Calculated properties

Formula  Symmetry  Case  Method  Remark  Result  experimental value
S$_{5}$SeSn$_{3}$  P3m1  uniaxial strain ε = +3% along [0001]  PBE+D3(BJ)  -  directionally averaged hole effective mass (harmonic mean) 0.514 m_e; ΔE vs. the undeformed cell 1.247 meV per atom; uniaxial stress σ (positive in tension) 0.727 GPa  -
CdTe$_{4}$Zn$_{3}$  Cm  biaxial ε$_{∥}$ = -1.5%, (001) plane  PET-OMat-S (machine-learned potential)  -  ΔE vs. the undeformed cell 2.794 meV per atom; ⟨σ$_{∥}$⟩ (tension positive) -0.970 GPa  -
HfSnTe4  I-4, #82  (001) biaxial strain, ε_∥ = +2.4%, ε_⊥ = 0  PBE0@PBE  -  calculated direct band gap 1.895 eV  -
Ruddlesden–Popper Li$_{2}$Nb$_{2}$O$_{7}$Sr  I4/mmm  biaxial ε$_{∥}$ = +2%, (001) plane  PBE  -  lattice constant a 4.059 angstrom; lattice constant c 17.89 angstrom; crystal density 4.500 g cm⁻³; mean NN distance 2.057 angstrom; minimum first-shell distance around Nb 1.869 angstrom; first-shell Nb bond distance (max.) 2.076 angstrom  unstrained Li2Nb2O7Sr (I4/mmm): a = 3.958, c = 18.011 Å (diffraction)
NbSe$_{3}$TeW  P3m1  -  rev-vdW-DF2  -  volume per atom 22.3 Å3/atom  -
Hg$_{4}$Se$_{5}$Zn  R3m  uniaxial strain ε = -1% along [0001]  Stillinger-Weber (force field)  -  ΔE vs. the undeformed cell 0.518 meV per atom; uniaxial stress σ (positive in tension) -0.611 GPa  -
Al3As2Sb  P3m1  -  PBE+D3(BJ)  -  directionally averaged hole effective mass (harmonic mean) 0.235 m_e  -
L10 FePt  P4/mmm  -  PBE  -  volume per atom 14.0 Å3/atom  volume 13.80 Å³/atom (diffraction)
Pb$_{6}$Se$_{7}$Zn  R-3m  -  PBEsol  -  lattice constant a 4.225 angstrom; lattice constant c 72.79 angstrom; crystal density 8.240 g cm⁻³; mean NN distance 2.973 angstrom  -
SnGe  F-43m  -  r2SCAN  -  volume per atom 28.6 Å3/atom  -
AgCoInSb  Pmn2$_{1}$  -  MACE-MPA-0 (machine-learned potential)  -  heat of formation 0.09 eV per atom  -
GeSi$_{3}$  Pmn2$_{1}$  biaxial ε$_{∥}$ = +3%, (010) plane  PBE  -  lowest ω$_{opt}$(Γ) (< 0 if imaginary) 100.5 cm^-1  -
InN$_{3}$ScY  C2/m  12 GPa  r2SCAN  -  lattice constant a 10.23 angstrom; unit cell dimension b 4.630 angstrom; lattice constant c 6.558 angstrom; crystal density 6.556 g cm⁻³; mean NN distance 2.255 angstrom; minimum first-shell distance around Sc 2.211 angstrom  -
I$_{2}$MgO$_{6}$  P3  -  HSE06@PBE  -  calculated direct band gap 4.831 eV  -
NiPd2In  F-43m  at 6 GPa  LAK  -  electronic density of states near the Fermi level (within about 0.2 eV) 0.437 states/eV per atom; average v$_{F}$ 5.855 10⁵ m/s  -
S$_{4}$Se$_{3}$Zn$_{7}$  R3m  biaxial ε$_{∥}$ = +1.5%, (0001) plane  PBEsol  -  lattice constant a 3.928 angstrom; lattice constant c 66.00 angstrom; crystal density 4.647 g cm⁻³; mean NN distance 2.361 angstrom; minimum first-shell distance around Se 2.423 angstrom; first-shell Se bond distance (max.) 2.450 angstrom  -
H$_{2}$MnO$_{2}$  -  two-dimensional crystal, under an in-plane biaxial strain of +1%  PBEsol  -  lowest ω$_{opt}$(Γ) (< 0 if imaginary) 202.1 cm^-1  -
Rh$_{2}$SnV  I4/mmm  biaxial ε$_{∥}$ = +0.5%, (001) plane  SCAN  -  electronic density of states near the Fermi level (within about 0.2 eV) 0.679 states/eV per atom; average v$_{F}$ 3.148 10⁵ m/s; spin polarization near the Fermi level 59.91 %; maximum local spin moment 1.643 μ_B; ΔE vs. the undeformed cell 0.405 meV per atom; ⟨σ$_{∥}$⟩ (tension positive) 1.274 GPa  -
Al$_{3}$CoCu$_{3}$  Imm2  biaxial ε$_{∥}$ = +0.75%, (100) plane  PBEsol  -  volume per atom 12.4 Å3/atom  -
CsI  Fm-3m  +3% biaxial strain in the (001) plane  MACE-MPA-0 (machine-learned potential)  without LO-TO splitting  highest-frequency Γ mode without LO–TO splitting 73 cm^-1  unstrained CsI (Pm-3m): highest zone-centre phonon 63.7 cm⁻¹ (give or take 1.7)
Ga$_{2}$InN$_{3}$  Cm  -  HSE06@PBE  -  calculated bandgap 1.87 eV  -
Co3Au5  P4mm  -  r2SCAN  doubtful: it includes the strain energy of another functional's geometry  heat of formation 0.10 eV per atom  -
Hg$_{2}$S$_{3}$SeZn$_{2}$  P3m1  -  AM05+U  -  volume per atom 22.8 Å3/atom  -
Sn3PtSe8  C2/m  -  LDA  -  calculated bandgap 0.00 eV  -
AgLi$_{2}$Sn  F-43m  -  RPBE  without LO-TO splitting  highest-frequency Γ mode without LO–TO splitting 327 cm^-1  -
CoNiGeSi  Pmn21  -  SevenNet-0 (machine-learned potential)  -  volume per atom 12.6 Å3/atom  -
Re1 S2 Se2 W1  P-3m1  -  PBE+D3(BJ)  -  heat of formation -0.49 eV per atom  -
SeTeZn$_{2}$  P3m1  -  PBE+D3(BJ)  -  directionally averaged hole effective mass (harmonic mean) 0.230 m_e  -
N$_{3}$NbTa$_{5}$  Cm  -  PBEsol  -  electronic density of states near the Fermi level (within about 0.2 eV) 0.363 states/eV per atom  -
Al$_{2}$As$_{3}$Ga  I-4m2  -  HSE06@PBE  -  calculated direct band gap 2.010 eV  -
Cd$_{4}$Ni$_{3}$Sn$_{3}$  Im-3m  -  PBE  -  heat of formation -0.04 eV per atom  -
BaB2SnO6  R-3  on the lattice of BaB2TiO6  GW (G0W0@PBE)  -  calculated bandgap 6.75 eV  -